| compound | symmetry | case | measured | functional | remark | result |
|---|---|---|---|---|---|---|
| Sn3Ge5SeTe7 | P1 | P substituting for Te (site 2 of 7), 1 in 14 | - | HSE06 | doubtful: it includes the strain energy of another functional's geometry | substitutional energy 0.75 eV |
| monoclinic Hf2MgS4(001) surface | C2/m, no. 12 | thickness t = 16.4 Å | - | PBEsol | - | workfunction 5.16 eV |
| orthorhombic HgTe2Zn(010) surface | Pna21, no. 33 | thickness t = 8.9 Å | - | HSE06 | - | calculated direct band gap 2.101 eV |
| monoclinic La3Pt2Si4(110) surface | C2/m, no. 12 | thickness t = 7.8 Å | - | PET-OMat-S (machine-learned potential) | - | surface energy per unit area 1.13 J m-2 |
| monoclinic S3SeTe5Y6 | Cm, no. 8 | - | - | rev-vdW-DF2 | doubtful | m_e* 0.56 mₑ |
| monoclinic As4BGa2In(010) surface | Cm, no. 8 | thickness t = 3.9 Å | - | LDA | - | calculated band gap E_g 1.45 eV |
| Al5Co2Ni2Pt | - | (101)-oriented film, ca. 8 Å thick, in the ordered crystal's own setting, outermost Al sites occupied by Si | - | PBEsol | - | workfunction 4.54 eV |
| Al5P4Sb | I-4 | (100) surface, 13.3 Å film | - | r2SCAN+rVV10 | - | IP 5.12 eV |
| rock-salt lead(II) telluride | - | ruthenium dopant on a lead site (Ru_{Pb}), sublattice concentration 1/16 | - | r2SCAN | doubtful: two programs disagree under PBEsol | substitutional energy 2.81 eV |
| Al3IrLa | - | (100)-oriented film, ~9 Å thick | - | r2SCAN | - | workfunction 3.86 eV |
| monoclinic CdCs4Pb2Zn | C2/m, no. 12 | mercury dopant on a zinc site (Hg_{Zn}), sublattice concentration 1/4 | - | PBEsol | - | calculated width of the largest electronic gap close to E_F 0.344 eV; calculated E_gap (HOMO-LUMO) 0.344 eV |
| BaFeCoP2 | I-4m2 | - | - | r2SCAN | - | E_form -0.82 eV/atom |
| monoclinic CrITe2 | C2/m, no. 12 | 2D sheet, 1L nanosheet | - | HISS | - | electron affinity χ 4.39 eV |
| tetragonal Ba2CaSr | P4mm, no. 99 | - | - | PBEsol | - | DOS within ~0.2 eV of E_F 1.296 states/eV per atom; Fermi-surface average of v_F 2.054 10⁵ m/s; isotropic shear modulus μ (Hill approximation) 6.06 GPa; E_VRH 15.44 GPa; C11 13.36 GPa; C12 10.59 GPa |
| Cu2ZnI4 | I-42m | - | - | PET-MAD-S 1.6 (machine-learned potential) | - | C44 18.64 GPa; VRH Poisson's ratio 0.281; longitudinal wave velocity of the polycrystalline aggregate 2.769 km s⁻¹; polycrystalline transverse sound velocity 1.529 km s⁻¹; θ_D^el 161.4 K |
| monoclinic B3CoFeNi | Cm, no. 8 | neutral vacancy on the boron sublattice (V_{B}) (site 4 of 6), 36-site supercell | - | N12 | doubtful | net spin magnetisation per cell 4.46 μ_B |
| monoclinic Hf2SSe3 | P2/m, no. 10 | arsenic dopant on a sulfur site (As_{S}), sublattice concentration 1/4 | undoped Hf2SSe3 (alloy, P-3m1): band gap = 1.35 eV (300 K, optical absorption edge) | HSE06+D3(BJ) | - | calculated width of the largest electronic gap close to E_F 0.369 eV; calculated E_gap (HOMO-LUMO) 0.000 eV |
| Sr2TiOsO6 | Fm-3m | - | - | r2SCAN | - | DOS within ~0.4 eV of E_F 0.445 states/eV per atom |
| Y2SiS | I41/amd | neutral S interstitial, 32-atom cell, from the pure elements | - | PET-OMAD-S (machine-learned potential) | - | formation energy E_f 0.22 eV |
| orthorhombic BiIn2O8Sb | Immm, no. 71 | - | - | rSCAN | doubtful: it includes the strain energy of another functional's geometry | E_form -1.56 eV/atom |
| cubic AuBaGa(001) surface | P213, no. 198 | thickness t = 10.4 Å | - | r2SCAN | - | surface energy per unit area 0.77 J m-2 |
| tetragonal Ag4Sn | I4/m, no. 87 | - | - | HSE06 | - | calculated band gap E_g 0.00 eV |
| monoclinic Cu6In6La | C2/m, no. 12 | lead dopant on an indium site (Pb_{In}) (site 2 of 3), sublattice concentration 1/12 | - | r2SCAN | - | substitutional energy 0.73 eV |
| monoclinic Ge4IrRh3 | Pm, no. 6 | neutral antisite germanium on the iridium sublattice (Ge_{Ir}), 32 atoms per supercell, pure elements as reference | - | PET-OMat-S (machine-learned potential) | - | formation energy E_f 1.21 eV |